{"formula": "MgTiCu₄", "sg": "F-43m, #216", "xc": "optPBE-vdW", "electronic density of states near the Fermi level (within about 0.2 eV) [states/eV per atom]": 0.624, "Voigt–Reuss–Hill shear modulus [GPa]": 51.82, "Young's modulus (Voigt–Reuss–Hill average) [GPa]": 134.6, "C11 [GPa]": 165.4, "C12 [GPa]": 84.59, "C44 [GPa]": 61.22}
{"formula": "lead fluoride (PbF₂)", "sg": "P4₂/mnm, #136", "measured": "PbF2 (Fm-3m): highest zone-centre phonon = 257 cm⁻¹ (300 K, Raman scattering)", "xc": "PBEsol", "remark": "without LO-TO splitting", "highest phonon wavenumber at q = 0 (without LO–TO splitting) [cm⁻¹]": 374}
{"formula": "In2GaAsSb2", "sg": "Cm", "xc": "HSE06", "electronic density of states near the Fermi level (within about 0.2 eV) [states/eV per atom]": 0.334}
{"formula": "Pt₂CuZn", "sg": "I4/mmm, #139", "xc": "r2SCAN", "E_form [eV per atom]": -0.42}
{"formula": "CoPtSe4", "sg": "P2/m", "xc": "rVV10", "remark": "without LO-TO splitting", "highest phonon wavenumber at q = 0 (without LO–TO splitting) [cm⁻¹]": 254}
{"formula": "YZrLi2", "sg": "Fm-3m", "xc": "HISS", "bulk elastic modulus [GPa]": 44}
{"formula": "BaRaCaWO₆", "sg": "F-43m, #216", "xc": "PET-MAD-S 1.6 (machine-learned potential)", "wavenumber of the lowest-lying optical phonon at the Brillouin zone centre (negative if imaginary) [cm⁻¹]": 31.44}
{"formula": "CsKSe", "sg": "P4/nmm", "xc": "PET-OMAD-S (machine-learned potential)", "E_form [eV per atom]": -1.10}
{"formula": "SrCaCdAsP", "sg": "Cmc21", "xc": "PBEsol", "hole effective mass mh* harmonically averaged over directions [mₑ]": 0.327, "Voigt–Reuss–Hill shear modulus [GPa]": 33.44, "Young's modulus (Voigt–Reuss–Hill average) [GPa]": 81.92, "maximum phonon frequency at Γ (simulation cell) [cm⁻¹]": 273.6, "Poisson's ratio (Hill)": 0.225, "vL (polycrystal) [km/s]": 4.513}
{"formula": "Sr₂Ag₂PAs", "sg": "P-6m2, #187", "case": "at 4 GPa", "xc": "r2SCAN0", "theoretical band gap Eg [eV]": 1.64}
{"formula": "Zn₃S₂Se", "sg": "P3m1, #156", "case": "+1.5% biaxial strain in the (0001) plane", "xc": "PBEsol", "V/N [A^3/atom]": 20.7}
{"formula": "Mg₄NiRh", "sg": "P2/m, #10", "xc": "HISS", "V/N [A^3/atom]": 16.9}
{"formula": "Er₂Ni₂Al", "sg": "Immm, #71", "xc": "PBEsol+DMFT", "max. long-lived d moment (PM state) [Bohr magnetons]": 0.044, "largest instantaneous d-electron local moment [Bohr magnetons]": 1.006, "effective mass enhancement": 1.135}
{"formula": "2H-silicon", "measured": "Si (Fd-3m): volume = 20.02 Å³/atom (298 K, diffraction)", "xc": "PBEsol", "V/N [A^3/atom]": 20.1}
{"formula": "TaNb₃Mo₄", "sg": "Pmm2, #25", "xc": "PET-OMAD-S (machine-learned potential)", "remark": "without LO-TO splitting", "highest phonon wavenumber at q = 0 (without LO–TO splitting) [cm⁻¹]": 283}
{"formula": "TiSn2S5Se", "sg": "P3m1", "xc": "HSE06+D3(BJ)", "E_form [eV per atom]": -0.86}